Simulation summary

Task: estimate the PBE result for HfTaC (space group P3m1, No. 156).
Answer: volume per atom 15.0 Å³/atom

Task: estimate the BLYP result for Ta6CN2 (space group P312) (+1.6% biaxial strain in the (10-10) plane).
Answer: volume per atom 14.3 Å³/atom

Task: estimate the CHGNet 0.3.0 (machine-learned potential) result for CsLaNF (space group R3m, No. 160) (uniaxial strain ε = -1.5% along [112̄0]).
Answer: volume per atom 22.9 Å³/atom

Task: estimate the Stillinger-Weber (force field) result for α-gallium mononitride (biaxial ε∥ = -1.5%, (112̄0) plane).
Answer: volume per atom 11.3 Å³/atom
In the lab, unstrained GaN (P63mc) shows a volume of 11.52 Å³/atom (diffraction).

Task: estimate the r²SCAN result for pyrite-type PtBi2 (space group Pa-3).
Answer: volume per atom 25.8 Å³/atom
As measured, it has a volume of 25.08 Å³/atom (diffraction).

Task: estimate the AM05 result for NaTl-type LiCd (space group Fd3̄m, No. 227).
Answer: volume per atom 18.1 Å³/atom

Q: What does MACE-MPA-0 (machine-learned potential) give for SiGe₃O₈ (space group Immm, No. 71) (biaxial ε∥ = -3%, (001) plane)?
A: The volume per atom is 8.8 Å³/atom.

Task: estimate the r²SCAN result for TaNbW₂C₄ (space group P2/m, No. 10) (biaxial ε∥ = +1%, (100) plane).
Answer: volume per atom 10.9 Å³/atom

Q: What does rigid-ion Morse (force field) give for lithium niobate-type magnesium titanium trioxide?
A: The volume per atom is 10.3 Å³/atom.
As measured, MgTiO3 (R-3) has a volume of 10.25 Å³/atom (diffraction).

Task: estimate the r²SCAN result for V₅B₂Si (space group I4/mcm, No. 140) (biaxial ε∥ = -2%, (001) plane).
Answer: volume per atom 10.8 Å³/atom
Experiment gives unstrained V5B2Si (I4/mcm) a volume of 11.38 Å³/atom (diffraction).

Q: What does PBE give for LiMo₃O₄ (space group Cmmm, No. 65) (at 20 GPa)?
A: The volume per atom is 9.0 Å³/atom.

Q: What does MACE-MPA-0 (machine-learned potential) give for La₂TiCoO₆ (space group Fm3̄m, No. 225) (at 4 GPa)?
A: The volume per atom is 12.1 Å³/atom.

Q: What does PBEsol give for HfGe4SiN8 (space group R3m) (+0.8% biaxial strain in the (10-10) plane)?
A: The volume per atom is 10.4 Å³/atom.

Q: What does LDA give for ZrVN₂ (space group P4/mmm, No. 123) (remark: doubtful)?
A: The volume per atom is 10.2 Å³/atom.

Task: estimate the PBE result for Ga₅AlN₆ (space group R3, No. 146) (uniaxial strain ε = -1.6% along [0001]).
Answer: volume per atom 11.5 Å³/atom

Task: estimate the PBE result for rutile hafnium(IV) oxide.
Answer: volume per atom 12.5 Å³/atom
Measurements on HfO2 (P21/c) find a volume of 11.53 Å³/atom (diffraction).

Q: What does SevenNet-0 (machine-learned potential) give for Ba₂ZrTiO₆ (space group Fm3̄m, No. 225) (initial space group R3m)?
A: The volume per atom is 14.2 Å³/atom.

Q: What does PET-OMat-S (machine-learned potential) give for LaRh3 (space group R-3m) (at 3 GPa)?
A: The volume per atom is 18.0 Å³/atom.
In experiments on LaRh3 (R-3m) at ambient pressure, the volume is 18.06 Å³/atom (diffraction).

Q: What does r²SCAN+rVV10 give for GeGa₂Te₄ (space group R3m, No. 160)?
A: The volume per atom is 27.0 Å³/atom.

Q: What does PBE give for Ga₃AlN₄ (space group Cm, No. 8)?
A: The volume per atom is 11.5 Å³/atom.

Q: What does PBE+D3(BJ) give for AgGaSSe (space group P3m1, No. 156)?
A: The volume per atom is 24.2 Å³/atom.

Q: What does SCAN give for Li₂MgTl (space group Fm3̄m, No. 225)?
A: The volume per atom is 18.0 Å³/atom.
As measured, Li2MgTl (Fm-3m) has a volume of 19.68 Å³/atom (diffraction).

Q: What does PBEsol give for NaMo6Se8 (space group R-3) (+1% biaxial strain in the (10-10) plane)?
A: The volume per atom is 20.4 Å³/atom.
As measured, unstrained NaMo6Se8 (R-3) has a volume of 20.66 Å³/atom (300 K, diffraction).

Q: What does LDA give for V3B4 (space group Immm) (-1.6% biaxial strain in the (001) plane)?
A: The volume per atom is 7.9 Å³/atom.
Measurements on unstrained V3B4 (Immm) find a volume of 8.62 Å³/atom (295 K, diffraction).